Simulation summary

## copper in Fm-3m
GGA-PBE results
cell volume per atom: 12.0 Å^3/atom
measured: volume = 11.50 Å³/atom (diffraction)

## rhombohedral Bi in R-3m, at 1 GPa
r²SCAN results
cell volume per atom: 35.4 Å^3/atom
measured: Bi (R-3m) at ambient pressure: volume = 35.38 Å³/atom (diffraction)

## fluorite CdF2 in Fm-3m, +2.25% biaxial strain in the (001) plane
PET-OMat-S (machine-learned potential) results
cell volume per atom: 14.2 Å^3/atom
measured: unstrained CdF2 (Fm-3m): volume = 13.03 Å³/atom (diffraction)

## cubic trilithium antimonide, +0.5% [111] uniaxial strain
revTPSS results
cell volume per atom: 17.1 Å^3/atom
measured: unstrained Li3Sb (Fm-3m): volume = 17.64 Å³/atom (diffraction)

## rock salt calcium monosulfide, under 2 GPa
PBE+D3 results
cell volume per atom: 22.0 Å^3/atom
measured: CaS (Fm-3m) at ambient pressure: volume = 23.03 Å³/atom (diffraction)

## Ca3La in Pm-3m
GGA-PBEsol results
cell volume per atom: 39.4 Å^3/atom

## GaIn2 in Fm-3m
WC results
cell volume per atom: 25.2 Å^3/atom

## ordered Ge0.25Si0.75 in P3m1, -1% [0001] uniaxial strain
Tersoff (force field) results
cell volume per atom: 20.5 Å^3/atom